Computed values

1. Mo3MnN4 (P2/m): SevenNet-0 (machine-learned potential) shear modulus (Hill average) 112.1 GPa, Young's modulus (Hill average) 298.1 GPa
2. TaN (P6₃/mmc, No. 194): r2SCAN lowest optical phonon at the zone centre (negative if imaginary) 143.5 cm⁻¹
3. Fe₅Pd₄Pt (P4/mmm, No. 123): LDA density of states within about 0.2 eV of the Fermi level 0.678 states/eV per atom, spin polarisation near the Fermi level -49.62 %, largest spin moment on one atom 2.805 μB
4. ZnSCl (P2₁/m, No. 11): LDA (remark: doubtful: it includes the strain energy of another functional's geometry) energy of formation -0.83 eV/atom
5. Ni₄Sn₂As₂O₁₃ (Imm2, No. 44): r2SCAN net moment 0.00 μB/atom
6. ordered Sn₀.₈₇₅Si₀.₁₂₅ (P3m1, No. 156), -1.5% biaxial strain in the (0001) plane: r2SCAN strain normal to the (0001) plane 0.654 %
7. wurtzite AlP (P63mc), -1% uniaxial strain along [1-100]: GFN1-xTB (tight binding) energy relative to the unstrained cell 0.678 meV/atom, uniaxial stress, positive in tension -1.011 GPa
8. Ga2AlInO6 (R3), at 6 GPa: PBEsol mean electron mass 0.27 m_e
9. Nb₂VN₃ (P3̄m1, No. 164), at 3 GPa: PW91 calculated band gap 0.00 eV
10. ordered Ga₀.₅Al₀.₅N (P3m1, No. 156): PBE0@PBE calculated smallest direct gap 4.640 eV
11. PdNiSi₂ (P2₁/m, No. 11): PBEsol energy of formation -0.57 eV/atom
12. paraelectric LiTaO₃, at 8 GPa: HSE06@PBE calculated smallest direct gap 5.329 eV; vs experiment: LiTaO3 (R3c) at ambient pressure: smallest direct gap 4.9 eV (298 K)
13. Sc2NbVAl4Sb4 (C222): PET-OMat-S (machine-learned potential) volume 19.7 Å³/atom
14. KYO₂ (R3̄m, No. 166): r2SCAN lowest optical phonon at the zone centre (negative if imaginary) 109.3 cm⁻¹
15. ZrS₂, 2D sheet, +3% biaxial strain in its plane: PBEsol (remark: without LO-TO splitting) top optical phonon 352 cm-1
16. NbWS3Te (P3m1), -1.6% biaxial strain in the (0001) plane: PBE+D3(BJ) volume 18.9 Å³/atom
17. Mg₂CdZn₃Se₆ (P3m1, No. 156): MACE-MPA-0 (machine-learned potential) bulk modulus 49 GPa
18. MgZnW₂O₈ (P2, No. 3), +0.5% uniaxial strain along [001]: PBEsol mean electron mass 1.81 m_e
19. alpha-AlF3 (R-3c): PBEsol lowest optical phonon at the zone centre (negative if imaginary) 97.29 cm⁻¹, mean electronic relative permittivity 1.980, long-wavelength refractive index (mean over directions) 1.407, birefringence (extraordinary less ordinary index) 0.001; vs experiment: refractive index 1.35 (at 500 nm)
20. Al2MnCo (P4/mmm): PBEsol net moment 0.54 μB/atom
21. LiRhAl₂ (Fm3̄m, No. 225), +2% biaxial strain in the (001) plane, other dimensions held: PET-OMat-S (machine-learned potential) lowest optical phonon at the zone centre (negative if imaginary) 177.2 cm⁻¹
22. MoTaS2Se2 (P3m1): PBE+D3(BJ) volume 19.2 Å³/atom
23. BiSbGa₂Te₆, 2D sheet, +3% biaxial strain in its plane: PBE (remark: doubtful) electron affinity 4.68 eV
24. PbSiGe₂ (Ima2, No. 46), Ima2 order: PBEsol density of states within about 0.4 eV of the Fermi level 0.156 states/eV per atom, energy relative to the P-4m2 order 10.98 meV/atom
25. Sr3CoPtO6 (Cc): PBE+U largest spin moment on one atom 2.690 μB
26. rocksalt YAs: PBE volume 24.7 Å³/atom; vs experiment: volume 24.21 Å³/atom (diffraction)
27. Co₃PtSi₈ (C2/m, No. 12): PET-OMat-S (machine-learned potential) shear modulus (Hill average) 49.71 GPa, Young's modulus (Hill average) 135.1 GPa
28. YHg (Pm-3m): LDA volume 23.6 Å³/atom; vs experiment: volume 24.92 Å³/atom (diffraction)
29. dhcp Al (P63/mmc): PBE lattice constant a 2.854 Å, lattice constant c 9.380 Å, density 2.709 g/cm³, mean distance to the nearest neighbour 2.854 Å, shortest distance from Al to its first shell of neighbours 2.854 Å, longest distance from Al to its first shell of neighbours 2.866 Å; vs experiment: Al (phase not stated): density 2732 kg/m³ (100 K)
30. rocksalt ScSe: LDA density of states within about 0.2 eV of the Fermi level 0.557 states/eV per atom, mean Fermi velocity 6.994 10⁵ m/s, shear modulus (Hill average) 49.66 GPa, Young's modulus (Hill average) 127.7 GPa, elastic constant C11 245.5 GPa, elastic constant C12 26.06 GPa
31. CoAlO₃ (R3̄, No. 148): PBEsol calculated smallest direct gap 1.083 eV
32. Pt (Fm3̄m, No. 225): PBE+SOC density of states within about 0.2 eV of the Fermi level 1.590 states/eV per atom, mean Fermi velocity 4.027 10⁵ m/s